{"formula": "rammelsbergite (As2Ni)", "xc": "MACE-MPA-0 (machine-learned potential)", "formation energy [eV per atom]": -0.26}
{"formula": "As12FeIr2LaMn", "sg": "#2", "xc": "r2SCAN", "remark": "doubtful: it includes the strain energy of another functional's geometry", "formation energy [eV per atom]": -0.50}
{"formula": "ilmenite-type MgO3Sn", "sg": "#148", "xc": "LDA", "remark": "doubtful: it includes the strain energy of another functional's geometry", "formation energy [eV per atom]": -2.51}
{"formula": "AgS3Ta", "sg": "#62", "xc": "PBEsol", "formation energy [eV per atom]": -0.67}
{"formula": "Cd2MgO2S2Zn", "sg": "#38", "xc": "r2SCAN+rVV10", "formation energy [eV per atom]": -1.38}
{"formula": "CInScTa", "sg": "#187", "xc": "PBE", "formation energy [eV per atom]": -0.59}
{"formula": "LuYIr6BC3", "sg": "P-6m2", "xc": "SCAN", "remark": "doubtful: it includes the strain energy of another functional's geometry", "formation energy [eV per atom]": -0.12}
{"formula": "CSTl2V", "sg": "#187", "xc": "PET-OMat-S (machine-learned potential)", "formation energy [eV per atom]": 0.29}
{"formula": "NiSi2", "sg": "#225", "xc": "SevenNet-0 (machine-learned potential)", "formation energy [eV per atom]": -0.37, "observed": "formation enthalpy = -87 kJ/mol"}
{"formula": "CN7Nb8", "sg": "#164", "xc": "PBE", "formation energy [eV per atom]": -1.09}
{"formula": "Nb2C", "sg": "P-3m1", "xc": "PBE", "formation energy [eV per atom]": -0.57, "observed": "Nb2C (Mo2C type, hexagonal, P63/mmc): formation enthalpy = -190 kJ/mol, or -0.6564 eV/atom (298 K)"}
{"formula": "Cl4I2Li3Na3", "sg": "#10", "xc": "PBE", "remark": "doubtful: it includes the strain energy of another functional's geometry", "formation energy [eV per atom]": -1.70}
{"formula": "Cl4CsK2Na", "sg": "#38", "xc": "PBEsol", "formation energy [eV per atom]": -1.82}
{"formula": "AuHf4Zn", "sg": "#12", "xc": "r2SCAN", "remark": "doubtful: it includes the strain energy of another functional's geometry", "formation energy [eV per atom]": -0.34}
{"formula": "Ge2Si4Ti3", "sg": "#21", "xc": "rSCAN", "remark": "doubtful: it includes the strain energy of another functional's geometry", "formation energy [eV per atom]": -0.45}
{"formula": "Al2GaAs3", "sg": "P3m1", "xc": "MACE-MPA-0 (machine-learned potential)", "formation energy [eV per atom]": -0.44}
{"formula": "cubic CsPbCl3", "sg": "Pm-3m", "xc": "PBEsol", "formation energy [eV per atom]": -1.55}
{"formula": "Ge2IrPt", "sg": "#31", "xc": "r2SCAN", "formation energy [eV per atom]": -0.46}
{"formula": "In2N5Sc2Y", "sg": "#71", "xc": "SevenNet-0 (machine-learned potential)", "formation energy [eV per atom]": -1.04}
{"formula": "Al4Ga3InO12", "sg": "#146", "xc": "MACE-MPA-0 (machine-learned potential)", "formation energy [eV per atom]": -2.51}
{"formula": "ordered In0.75Ga0.25Se", "sg": "#8", "case": "two-dimensional crystal, 1 layer", "xc": "revPBE+D3(BJ)", "remark": "doubtful: it includes the strain energy of another functional's geometry", "formation energy [eV per atom]": -0.38}
{"formula": "GaLiSe2", "sg": "#160", "xc": "MS2", "remark": "doubtful: it includes the strain energy of another functional's geometry", "formation energy [eV per atom]": -0.84}
{"formula": "HfO8TiV2", "sg": "#6", "xc": "revTPSS", "remark": "doubtful: it includes the strain energy of another functional's geometry", "formation energy [eV per atom]": -2.66}
{"formula": "CNb", "sg": "#194", "xc": "PBE", "formation energy [eV per atom]": -0.47, "observed": "CNb (face-centred cubic, Fm-3m): formation enthalpy = -140.6 kJ/mol"}
{"formula": "D019 SnTi3", "xc": "PET-MAD-S 1.6 (machine-learned potential)", "formation energy [eV per atom]": -0.33}
{"formula": "Cu2Ga2S3Se", "sg": "#139", "xc": "PBEsol", "formation energy [eV per atom]": -0.33}
{"formula": "AlGa2InP4", "sg": "#5", "xc": "PBEsol", "formation energy [eV per atom]": -0.39}
{"formula": "GeSb2Se4SnTe", "sg": "#8", "xc": "MACE-MPA-0 (machine-learned potential)", "formation energy [eV per atom]": -0.22}
{"formula": "Na3MnCPO7", "sg": "P21/m", "xc": "optB86b-vdW", "remark": "doubtful: it includes the strain energy of another functional's geometry", "formation energy [eV per atom]": -2.06}
{"formula": "Sn4Se5S3", "sg": "Cm", "xc": "PBE+D3(BJ)", "formation energy [eV per atom]": -0.42}
{"formula": "Sc2GaN3", "sg": "Immm", "xc": "PBE", "remark": "doubtful: it includes the strain energy of another functional's geometry", "formation energy [eV per atom]": -1.22}
{"formula": "AlBMo MAB phase", "xc": "PBE", "remark": "doubtful: it includes the strain energy of another functional's geometry", "formation energy [eV per atom]": -0.45, "observed": "formation enthalpy = -132 kJ/mol, or -0.456 eV/atom (layered orthorhombic AlBMo, ceramic, 298 K, thermal analysis and calorimetry with literature data for MoB and Al)"}